Q: What does GGA-PBEsol give for ordered CdS$_{0.25}$Se$_{0.25}$Te$_{0.5}$ (space group #6) (remark: doubtful: the gap is so narrow that the bands may be crossed or inverted)?
A: The computed smallest direct gap is 0.075 eV.

Q: What does HSE give for ordered K$_{0.5}$Cs$_{0.5}$Cl$_{0.5}$I$_{0.5}$ (space group #123)?
A: The computed smallest direct gap is 5.058 eV.

Q: What does GW (G₀W₀@PBE) give for MoHfO$_5$ (space group #6) (-3% [100] uniaxial strain)?
A: The computed smallest direct gap is 1.797 eV.

Task: estimate the GW (G₀W₀@PBE) result for Al$_2$GaP$_3$ (space group #156).
Answer: computed smallest direct gap 3.029 eV

Task: estimate the LDA result for KAg2TaS4 (space group I-42m).
Answer: computed smallest direct gap 1.346 eV

Q: What does r²SCAN give for TiSiO$_4$ (space group #82)?
A: The computed smallest direct gap is 4.634 eV.

Task: estimate the HSE result for Al2SeS (space group P-6m2).
Answer: computed smallest direct gap 3.223 eV

Task: estimate the GGA-PBEsol result for ordered Al$_{0.2}$Sc$_{0.8}$N (space group #166) ((0001)-plane biaxial strain: +1%) (remark: doubtful: the gap is so narrow that the bands may be crossed or inverted).
Answer: computed smallest direct gap 1.281 eV

Q: What does HSE give for AlBN2 (space group P-4m2) (+2.4% shear strain between [100] and [001])?
A: The computed smallest direct gap is 4.388 eV.

Task: estimate the PBEsol0 result for ordered Mg$_{0.4}$Hg$_{0.6}$S (space group #44).
Answer: computed smallest direct gap 2.311 eV

Task: estimate the LDA result for ordered In$_{0.5}$Ga$_{0.5}$Se (space group #160) (2 GPa).
Answer: computed smallest direct gap 0.236 eV

Experimentally, Mg0.25Zn0.75O (alloy, P63mc) has a band gap of 3.83 eV (film, optical absorption).
Q: What does PBE0@PBE give for ordered Mg$_{0.25}$Zn$_{0.75}$O (space group #6) (+1.5% shear, axes [001] and [100])?
A: The computed smallest direct gap is 3.846 eV.

Experiment gives unstrained HfO2 (monoclinic, P21/c) a smallest direct gap of 5.61 eV (powder, 300 K, diffuse reflectance).
Task: estimate the PBE0@PBE result for anatase HfO$_2$ (-3% biaxial (001) strain at constant perpendicular cell length).
Answer: computed smallest direct gap 7.538 eV

Task: estimate the GGA-PBE result for a freestanding sheet of PtSe$_2$ (in-plane uniaxial ε = +2.4%, ⊥ shortest lattice translation, other dimensions kept constant).
Answer: computed smallest direct gap 1.357 eV

As measured, CdKCO3F (P-6m2) has an optical gap of 5.46 eV (powder, UV-vis diffuse reflectance).
Q: What does B3LYP give for CdKCO$_3$F (space group #187)?
A: The computed smallest direct gap is 3.830 eV.

Task: estimate the r²SCAN result for TiSnPb$_2$O$_6$ (space group #99).
Answer: computed smallest direct gap 2.404 eV

Task: estimate the r²SCAN+SOC result for n = 2 Ruddlesden–Popper Ti$_2$Sr$_3$O$_7$.
Answer: computed smallest direct gap 2.608 eV

Task: estimate the GLLB-SC result for ordered Hf$_{0.75}$Zr$_{0.25}$O$_2$ (space group #38) ((100)-plane biaxial strain: +1.6%).
Answer: computed smallest direct gap 7.651 eV

Task: estimate the HSE06@PBE result for dolomite CaMgC2O6 (space group R-3).
Answer: computed smallest direct gap 7.728 eV

Task: estimate the HSE06@PBE result for AlInSb2 (space group P-4m2) (+0.75% uniaxial strain along [001]).
Answer: computed smallest direct gap 1.307 eV

As measured, MgSiP2 (chalcopyrite, I-42d) has a band gap of 2.03 eV.
Q: What does GGA-PBE give for MgSiP$_2$ (space group #33)?
A: The computed smallest direct gap is 1.898 eV.

In experiments on GeS (Pnma), the smallest direct gap is 1.59 eV (single crystal, 295 K, photoreflectance).
Q: What does HSE give for rock-salt GeS (remark: doubtful: the k-points may have missed a band edge, or a crossing of bands)?
A: The computed smallest direct gap is 0.292 eV.

Q: What does GGA-PBE give for ordered Zr$_{0.75}$Ti$_{0.25}$O$_2$ (space group #121) ((001)-plane biaxial strain: -0.75%)?
A: The computed smallest direct gap is 3.532 eV.

Task: estimate the HSE06@PBE result for SnMgO$_2$ (space group #99) (at the lattice parameters of CdSnO$_2$).
Answer: computed smallest direct gap 2.483 eV